Simulation summary

## Al₂NP (Pmc2₁, orthorhombic), uniaxially strained by -3% along [010]
SCAN results
theoretical lowest direct band-gap energy E_dir: 1.315 eV

## GaCoMn₂ (F-43m, cubic)
MS-PBEl results
electronic density of states near the Fermi level (within about 0.2 eV): 0.256 states/eV per atom
Fermi velocity averaged over the Fermi surface: 6.546 10⁵ m/s
spin polarization P close to the Fermi level: 86.45 %
maximum local spin moment: 3.578 Bohr magnetons

## HfTiAu2 (P4mm)
DFT (PBEsol) results
volume per atom: 17.6 Å³ per atom

## Sn₂La (P-3m1, trigonal)
LDA (VWN) results
electronic density of states near the Fermi level (within about 0.2 eV): 0.706 states/eV per atom
Fermi velocity averaged over the Fermi surface: 5.203 10⁵ m/s

## scheelite-type ScVO4 (I41/a), -0.75% biaxial strain in the (001) plane
hybrid DFT (HSE06) results
theoretical lowest direct band-gap energy E_dir: 4.141 eV
energy relative to the unstrained structure: 1.290 meV per atom
avg. in-plane stress (+ = tension): -2.711 GPa
lab value: unstrained ScVO4 (I41/amd): optical gap 3.49 eV (77 K, lowest band of the luminescence excitation spectrum)

## BaRuAs (P4/nmm)
hybrid DFT (HSE06) results
remark: without LO-TO splitting
highest-frequency Γ mode without LO–TO splitting: 278 cm-1

## Cd₄Hg₂SeTe₅ (P3m1, trigonal), cell parameters taken from Hg₂Zn₄SeTe₅
SOGGA results
remark: without LO-TO splitting
highest-frequency Γ mode without LO–TO splitting: 224 cm-1

## Al₅Ru₃ (Amm2, orthorhombic)
hybrid DFT (HSE06) results
electronic density of states near the Fermi level (within about 0.2 eV): 0.449 states/eV per atom

## HgBaPH (P4/nmm, tetragonal)
DFT (PBEsol) results
mass density: 7.296 g/cm³
mean distance to the closest neighbouring atom: 2.666 Å
cell length a: 4.376 Å
c lattice constant: 8.792 Å
avg. NN distance at the P site (4 neighbors): 2.725 Å

## Ba₂Au₂Na₂Te₃Se (P1, triclinic)
PET-OMat-S (machine-learned potential) results
volume per atom: 35.4 Å³ per atom

## Al₄Zn₂Pr₂SiGe (Amm2, orthorhombic)
DFT (PBEsol) results
theoretical bandgap: 0.00 eV

## C40 vanadium disilicide
optB88-vdW results
remark: doubtful: it includes the strain energy of another functional's geometry
heat of formation: -0.33 eV/atom
lab value: formation enthalpy -125.6 kJ/mol (hexagonal)

## AlCaAsO (P6₃mc, hexagonal)
DFT (PBEsol) results
remark: doubtful: two programs disagree under PBEsol
birefringence Δn (n_e − n_o): -0.442

## Ti₅ZrO₃ (P31m, trigonal)
DFT (PBEsol) results
remark: without LO-TO splitting
highest-frequency Γ mode without LO–TO splitting: 515 cm-1

## L12 PtFe₃, +3% biaxial strain parallel to (111)
MEAM (force field) results
frequency of the lowest Γ-point optical mode (negative values denote imaginary frequencies): 130.1 cm-1

## BiAgCaSr (F-43m, cubic)
MACE-MPA-0 (machine-learned potential) results
frequency of the lowest Γ-point optical mode (negative values denote imaginary frequencies): 59.74 cm-1

## CdGa2HfO6 (P-3m1)
TASK results
theoretical bandgap: 2.59 eV

## Ag₂Pd₂MgBa (P-3m1, trigonal)
hybrid DFT (HSE06) results
electronic density of states near the Fermi level (within about 0.2 eV): 0.293 states/eV per atom
single-crystal elastic constant C11: 73.29 GPa
single-crystal elastic constant C12: 70.34 GPa
single-crystal elastic constant C13: 20.20 GPa
single-crystal elastic constant C33: 77.43 GPa
single-crystal elastic constant C44: 6.45 GPa

## NiRhRu₂ (P2/m, monoclinic)
DFT (PBEsol) results
remark: doubtful: the average over energy may be far from the value at the Fermi level itself, and can even change the other way
electronic density of states near the Fermi level (within about 0.2 eV): 1.327 states/eV per atom

## Ca2Mg2AsTe2Cl (Imm2)
DFT (PBEsol) results
volume per atom: 26.5 Å³ per atom

## ScGd₃S (Pm-3m, cubic)
DFT (PBEsol) results
electronic density of states near the Fermi level (within about 0.2 eV): 1.716 states/eV per atom
spin polarization P close to the Fermi level: -28.13 %
polycrystalline shear modulus in the Voigt-Reuss-Hill approximation: 30.50 GPa
Young's modulus (Voigt–Reuss–Hill average): 77.45 GPa
single-crystal elastic constant C11: 125.3 GPa
single-crystal elastic constant C12: 21.43 GPa

## LaCsS₂ (R-3m, rhombohedral)
hybrid DFT (HSE06) results
theoretical bandgap: 3.36 eV

## Zn₂LiNa₃Ge₂Se₈ (P1, triclinic)
DFT (r2SCAN) results
heat of formation: -0.86 eV/atom

## TaMoAu2 (Pmmm)
hybrid DFT (HSE06) results
electronic density of states near the Fermi level (within about 0.2 eV): 0.658 states/eV per atom
Fermi velocity averaged over the Fermi surface: 5.236 10⁵ m/s